Calculated properties

1. WVSeTe3 (P3m1): rev-vdW-DF2 crystal density 8.026 g cm⁻³, average nearest-neighbor distance 2.652 angstrom, lattice constant a 3.496 angstrom, c-axis lattice parameter 13.62 angstrom, mean distance between the vanadium site and the 6 closest atoms 2.611 angstrom
2. Na4Cl3Br (I4/mmm), -0.75% biaxial strain in the (100) plane: DFT (PBE) average volume per atom 24 A^3/atom
3. W2MoO9 (tungsten molybdenum oxide) (Cmmm): DFT (PBE) bulk modulus B_0 172 GPa
4. ThGa2C (thorium gallium carbide) (R-3m): r2SCAN meta-GGA lowest q = 0 optical phonon frequency ν_opt (minus sign if imaginary) -254.5 cm⁻¹
5. Mo3S5Te, sheet, +1% biaxial strain in its plane: DFT (PBE) (remark: doubtful) E_vac − E_CBM 3.9 eV
6. cadmium telluride (Fm-3m), fixed SnTe cell: HSE03 computed band gap 0.0 eV; vs experiment: CdTe (F-43m): band gap = 1.4 eV (p-type electrode)
7. MoIr intermetallic (Pm-3m): DFT (PBE) electronic density of states near the Fermi level (within about 0.2 eV) 1.985 states/eV per atom, mean Fermi speed 3.912 10⁵ m/s, total-energy difference E − E_P-3m1 206.3 meV atom⁻¹
8. Pb3Sn2Se2Te3 (I4mm), +3% uniaxial deformation along [110]: DFT (PBE) (remark: doubtful: the gap is so narrow that the bands may be inverted) harmonic mean of the directional hole effective masses 0.178 m_0
9. Sc2YN3 (scandium yttrium nitride) (I4/mmm), -0.8% biaxial strain parallel to (001): PET-OMat-S (machine-learned potential) average volume per atom 13 A^3/atom
10. Ru4CoPtNi2 intermetallic (P4/mmm): DFT (PBEsol) electronic density of states near the Fermi level (within about 0.2 eV) 1.384 states/eV per atom, spin polarization P close to the Fermi level -8.08 %, largest atomic spin magnetic moment 1.248 Bohr magnetons
11. NaCuSe (sodium copper selenide) (P4/nmm), -1.2% uniaxial deformation along [110]: DFT (PBEsol) lattice constant a 4.010 angstrom, c-axis lattice parameter 6.831 angstrom, crystal density 5.004 g cm⁻³, average nearest-neighbor distance 2.647 angstrom, distance from selenium to the closest atom in its first coordination shell 2.508 angstrom, longest Se–neighbour distance in the first coordination sphere 2.508 angstrom; vs experiment: unstrained NaCuSe (P4/nmm): a = 4.1, c = 6.82 Å (diffraction)
12. tetragonal strontium zirconate: SevenNet-0 (machine-learned potential) average volume per atom 14 A^3/atom; vs experiment: SrZrO3 (Pnma): volume = 13.79 Å³/atom (diffraction)
13. Ge3SO6 (Cmcm): r2SCAN+rVV10 CBM effective mass 0.77 m_0
14. GaAlNP (P3m1), -3% biaxial strain parallel to (0001): DFT-LDA average volume per atom 14 A^3/atom
15. titanium orthosilicate (P2), (001) in-plane biaxial strain of -1.5%, no out-of-plane cell relaxation: r2SCAN meta-GGA (remark: doubtful) CBM effective mass 5.94 m_0
16. Hf2SnGeO8 (Immm), +1.2% uniaxial deformation along [100]: DFT (PBEsol) lattice constant a 6.317 angstrom, unit-cell parameter b 6.620 angstrom, c-axis lattice parameter 6.683 angstrom, crystal density 8.037 g cm⁻³, average nearest-neighbor distance 1.976 angstrom, distance from hafnium to the closest atom in its first coordination shell 2.047 angstrom
17. NiAl7 intermetallic (I4/mmm), +1.2% biaxial strain parallel to (001): PET-OMAD-S (machine-learned potential) (remark: without LO-TO splitting) highest-frequency Γ mode without LO–TO splitting 355 cm⁻¹
18. Ba2GaVO6 (barium gallium vanadium oxide) (Pmm2): WC (remark: doubtful: it includes the strain energy of another functional's geometry) ΔH_f -2.7 eV atom⁻¹
19. α-tin (Fd-3m): DFT (PBE) average volume per atom 37 A^3/atom; vs experiment: volume = 34.19 Å³/atom (diffraction)
20. NiAs-type beryllium sulfide: GW (G0W0@PBE) computed band gap 2.2 eV; vs experiment: BeS (F-43m): band gap = 5.5 eV
21. YS2VO8 (Aem2): PBE+U ΔH_f -2.3 eV atom⁻¹
22. tungsten ditelluride, 2D form, biaxial strain ε_∥ = +1.6%: DFT (PBEsol) computed band gap 1.0 eV
23. Mg2AgLi intermetallic (Fm-3m), at 8 gigapascals: DFT (PBEsol) lattice constant a 6.335 angstrom, crystal density 4.269 g cm⁻³, average nearest-neighbor distance 2.743 angstrom, mean distance between the lithium site and the 8 closest atoms 2.743 angstrom
24. GaPb3 intermetallic (Fm-3m): r2SCAN meta-GGA ΔH_f 0.1 eV atom⁻¹
25. Ba3TaTi2O9 (barium tantalum titanium oxide) (P4/mmm): DFT (PBE) electronic density of states near the Fermi level (within about 0.4 eV) 0.188 states/eV per atom, spin polarization P close to the Fermi level 18.20 %
26. ordered Ge0.25Si0.75O2 (C2/m): HSE06 hybrid DFT computed band gap 6.3 eV
27. Al2B2N3Sb (Amm2): DFT (PBEsol) lattice constant a 2.917 angstrom, unit-cell parameter b 7.666 angstrom, c-axis lattice parameter 10.14 angstrom, crystal density 3.507 g cm⁻³, average nearest-neighbor distance 1.661 angstrom, distance from boron to the closest atom in its first coordination shell 1.432 angstrom
28. CdHgSTe (P3m1), [0001] axis strained by +1%, remaining dimensions unchanged: DFT (PBE) elastic strain energy 0.613 meV atom⁻¹, uniaxial stress (+ tensile, − compressive) 0.733 GPa
29. Mn3SnC (manganese tin carbide) (Pm-3m), +2% biaxial strain parallel to (001): DFT (PBE) average volume per atom 12 A^3/atom
30. L10 FeNi: DFT (PBE) average volume per atom 11 A^3/atom; vs experiment: volume = 11.49 Å³/atom (diffraction)
31. MnCo2Ni intermetallic (Pmma): PET-OMat-S (machine-learned potential) ΔH_f 0.0 eV atom⁻¹
32. cubic manganese hexafluorozirconate: RPBE largest atomic spin magnetic moment 4.675 Bohr magnetons